{"compound": "LuInSi2O7", "space_group": "C2", "method": "MACE-MPA-0 (machine-learned potential)", "formation enthalpy [eV/atom]": -2.93}
{"compound": "C2Si3", "space_group": "R-3m, No. 166", "method": "LDA", "average volume per atom [Å3/atom]": 11.3}
{"compound": "B3 MgO", "method": "LDA", "average volume per atom [Å3/atom]": 11.6, "measured": "MgO (Fm-3m): volume = 9.35 Å³/atom (300 K, diffraction)"}
{"compound": "BaSrHfSnO6", "space_group": "P42/mmc, No. 131", "method": "PBEsol", "average volume per atom [Å3/atom]": 13.9}
{"compound": "ThOs2Si2", "space_group": "I4/mmm, No. 139", "system": "under uniaxial strain of -1.5% in the [001] direction", "method": "r2SCAN", "remark": "without LO-TO splitting", "maximum zone-center phonon frequency (no LO-TO splitting) [cm⁻¹]": 422}
{"compound": "Fe3CoMn3", "space_group": "Cm", "system": "-1% biaxial strain in the (100) plane", "method": "MACE-MPA-0 (machine-learned potential)", "elastic strain energy [meV per atom]": 1.556, "mean biaxial stress (tension positive) [GPa]": -2.477}
{"compound": "HfZr3O8", "space_group": "Amm2, No. 38", "method": "PBE", "lattice parameter along the a axis [Å]": 3.610, "lattice parameter b [Å]": 7.218, "cell length c [Å]": 10.51, "ρ_calc [g/cm3]": 7.033, "mean NN distance [Å]": 2.073, "shortest Zr–X distance (X in the first shell) [Å]": 2.071}
{"compound": "zinc blende AlSb", "method": "GW (G0W0 from PBEsol)", "theoretical Eg^dir [eV]": 2.197, "measured": "smallest direct gap = 2.4 eV (zincblende)"}
{"compound": "PbSe", "system": "2D slab", "method": "r2SCAN", "ionization potential [eV]": 4.60}
{"compound": "TaVS5", "space_group": "I4mm", "system": "at 1 GPa", "method": "PBE", "volumetric change [%]": -1.896}
{"compound": "V4CoSb2", "space_group": "I4/mcm", "method": "PBE", "average volume per atom [Å3/atom]": 16.3}
{"compound": "GaIn6As5Sb2", "space_group": "R3m, No. 160", "method": "PBEsol", "formation enthalpy [eV/atom]": -0.13}
{"compound": "CaHfCd6", "space_group": "P4/mmm", "system": "+0.8% uniaxial strain along [100]", "method": "PBEsol", "average volume per atom [Å3/atom]": 21.8}
{"compound": "SnSi3", "space_group": "R3m", "method": "LDA", "remark": "without LO-TO splitting", "maximum zone-center phonon frequency (no LO-TO splitting) [cm⁻¹]": 476}
{"compound": "TiSiC2", "space_group": "P3m1", "method": "PET-OMAD-S (machine-learned potential)", "average volume per atom [Å3/atom]": 11.6}
{"compound": "Ru2PtNi", "space_group": "P2/m, No. 10", "system": "same cell size and shape as Fe2PtNi", "method": "PBE", "mean NN distance [Å]": 2.601, "⟨dNN⟩ (Ru site, 12-fold coordination) [Å]": 2.624}
{"compound": "Al6P5As", "space_group": "P3m1, No. 156", "method": "PBEsol", "remark": "without LO-TO splitting", "maximum zone-center phonon frequency (no LO-TO splitting) [cm⁻¹]": 472}
{"compound": "beta-Zn2V2O7", "space_group": "C2/m", "system": "at 1.5 GPa", "method": "PBE", "direction-averaged hole mass mh (harmonic mean) [m_e]": 2.073}
{"compound": "B2 RuAl", "method": "vdW-DF-cx", "average volume per atom [Å3/atom]": 13.4, "measured": "volume = 13.39 Å³/atom (diffraction)"}
{"compound": "HfZn2Ge", "space_group": "P4/mmm", "method": "PBEsol", "lattice parameter along the a axis [Å]": 3.907, "cell length c [Å]": 4.141, "ρ_calc [g/cm3]": 10.03, "mean NN distance [Å]": 2.763}
{"compound": "PbZrO3", "space_group": "Amm2, No. 38", "method": "MS2", "remark": "doubtful: it includes the strain energy of another functional's geometry", "formation enthalpy [eV/atom]": -2.62}
{"compound": "hexagonal GaTe", "space_group": "P63/mmc", "method": "LDA", "bulk modulus K [GPa]": 33, "measured": "GaTe (C2/m): bulk modulus = 30 GPa (lattice constants under pressure)"}
{"compound": "MnFe5Co", "space_group": "Cm", "method": "SevenNet-l3i5 (machine-learned potential)", "average volume per atom [Å3/atom]": 11.4}
{"compound": "CaMg2Sb2", "space_group": "P-3m1", "system": "+2.4% biaxial strain in the (10-10) plane", "method": "PBE", "average volume per atom [Å3/atom]": 29.8, "measured": "unstrained CaMg2Sb2 (P-3m1): volume = 28.51 Å³/atom (diffraction)"}